First-principles data

Cd3 Hg2 Se2 Te3 in Cm, #8, +1.6% biaxial strain in the (001) plane, other dimensions held; MACE-MPA-0 (machine-learned potential); ΔE vs. the undeformed cell 4.578 meV/atom; average in-plane normal stress (+ tensile, − compressive) 1.291 GPa
Ga3SbSTe5 in R3m; vdW-DF (remark: doubtful: it includes the strain energy of another functional's geometry); formation energy -0.12 eV atom⁻¹
iron phosphate in I4<sub>1</sub>/a, #88, at 6 GPa; DFT (PBEsol); cell volume per atom 8.9 Å3/atom; vs observed: FePO4 (P3121) at ambient pressure: volume = 13.66 Å³/atom (293 K, diffraction)
YAgSeTe in R-3m, on the lattice of LaAgSeTe; r2SCAN0; computed direct band gap 3.373 eV
C4 Mo1 Nb3 in I4/mmm, #139; PET-MAD-S 1.6 (machine-learned potential); wavenumber of the lowest-lying optical phonon at the Brillouin zone centre (negative if imaginary) -135.8 cm^-1
Ba1 Ga4 O8 Pb1 in Pm, #6, on the lattice of BaPbAl4O8; DFT (LDA); computed direct band gap 3.402 eV
Nb2 Ru1 Ta1 W4 in R-3m, #166; HSE12s; computed energy band gap 0.00 eV
Bi2 Se2 Sn1 Te2 in Imm2, #44; DFT (PBEsol); computed energy band gap 0.00 eV
RbFeGaF6 in P312; DFT (PBEsol); maximum spin magnetic moment on a single atom 3.529 Bohr magnetons
C<sub>14</sub>H<sub>16</sub>Sb<sub>2</sub>S<sub>6</sub> in P-1, #2, at 4 GPa; HSEsol; computed direct band gap 0.992 eV
Cd8 Mg2 S6 Se3 Te1 in Pm, #6, at 2 GPa; DFT (r2SCAN); hole conductivity effective mass (directional harmonic mean) 0.528 mₑ
Ca2NiO4 in I4/mmm, spins ferromagnetic; DFT (r2SCAN); D(E) averaged from about 0.4 eV below to about 0.4 eV above E<sub>F</sub> 0.697 states/eV per atom; near-E<sub>F</sub> spin polarization -10.57 %; maximum spin magnetic moment on a single atom 0.326 Bohr magnetons
Al1 Ca1 Cu1 Se3 in Cm, #8; SG4 (remark: doubtful); hole conductivity effective mass (directional harmonic mean) 0.732 mₑ
Ag1 Au1 Pt6 in P4/mmm, #123, +1.5% biaxial strain in the (001) plane; PET-OMat-S (machine-learned potential); ΔE vs. the undeformed cell 2.795 meV/atom; average in-plane normal stress (+ tensile, − compressive) 1.774 GPa
Co1 Nb6 Rh1 in P-4m2, #115; MACE-MPA-0 (machine-learned potential); cell volume per atom 16.8 Å3/atom
Ag1 F4 Li3 Sr4 Te4 in I-42m, #121, -3% uniaxial strain along [110]; MACE-MPA-0 (machine-learned potential); ΔE vs. the undeformed cell 4.629 meV/atom; uniaxial stress σ (positive in tension) -2.183 GPa